DFT results

When cubic Ir7In (Fm-3m) is calculated with PET-MAD-S 1.6 (machine-learned potential) (remark: without LO-TO splitting), the highest Γ-point phonon frequency is 228 cm-1.

When In3AsSb2 (Cm) (-0.8% uniaxial strain along [010]) is calculated with DFT-PBEsol, the first-shell In bond distance (max.) is 3.853 Å.

We ran MACE-MPA-0 (machine-learned potential) on monoclinic Rb4ZnCdGeSn (Cm) and found that its formation energy is -0.12 eV atom⁻¹.

We ran RPA@r²SCAN on hexagonal IrSb (P63mc) and found that its formation energy is 0.32 eV atom⁻¹.

We ran r²SCAN-L on orthorhombic CaFeRhP2 (F222) (I-4m2 site ordering) and found that its calculated VBM–CBM gap is 0.00 eV.

We ran DFT-PBEsol on orthorhombic SrCaNb2O6 (Pmn21) (+2.25% uniaxial deformation along [010]) and found that its volume per atom is 12.6 A^3/atom.

When trigonal rhenium(VI) chloride (P-31m) is calculated with r²SCAN+rVV10, the ρ is 4.010 g/cm³, the average nearest-neighbour interatomic distance is 2.284 Å, the lattice parameter a is 5.923 Å, the unit-cell edge length c is 5.437 Å and the avg. NN distance at the Re site (6 neighbors) is 2.284 Å.

When triclinic Ti8FeCo3In4 (P1) (4 GPa) is calculated with hybrid DFT (HSE06), the density of electronic states g(E) within roughly 0.4 eV on either side of the Fermi level is 0.465 states/eV per atom.

We ran DFT-PBEsol on trigonal CoNi3Sn2 (P-3m1) and found that its volume per atom is 13.3 A^3/atom.

We ran DFT (r2SCAN) on rhombohedral MgMn2GeO6 (R3) (remark: not the ground state) and found that its volume per atom is 10.0 A^3/atom.

We ran PBEsol+DMFT on MnAu9Co2 (P4/mmm) and found that its largest local d moment surviving at long times in the paramagnet is 3.874 μ_B and its largest unscreened (instantaneous) d-shell local moment is 3.945 μ_B.

We ran r²SCAN+D3(BJ)-ATM on orthorhombic La2Cu2AlGa5 (Amm2) (+1.2% uniaxial deformation along [001]) and found that its calculated VBM–CBM gap is 0.00 eV.

We ran DFT-PBEsol on AgAlSiTe4 (I-4) (+2.4% uniaxial strain along [001]) and found that its mh* (harmonic average over directions) is 0.245 m_0, its strain-induced change in total energy is 1.676 meV atom⁻¹ and its uniaxial stress (tension positive) is 0.788 GPa.

We ran hybrid DFT (HSE06) on tetragonal W3MoCu2Al10 (P4/mmm) (under biaxial strain of +1% in the (001) plane, other dimensions fixed) and found that its calculated VBM–CBM gap is 0.00 eV.

Measurements on CV2 (Pbcn) at ambient pressure find a volume of 10.99 Å³/atom (diffraction). We ran MACE-MPA-0 (machine-learned potential) on α-CV2 (2.5 GPa) and found that its volume per atom is 10.8 A^3/atom.

When tetragonal Cd4ZnSeTe4 (I-4m2) is calculated with DFT-PBEsol, the elastic stiffness c13 is 38.69 GPa, the elastic stiffness c33 is 58.00 GPa, the elastic stiffness c44 is 21.39 GPa, the polycrystalline Poisson's ratio ν (Hill average) is 0.344, the longitudinal wave velocity of the polycrystalline aggregate is 3.380 km s⁻¹ and the polycrystalline transverse sound velocity is 1.649 km s⁻¹.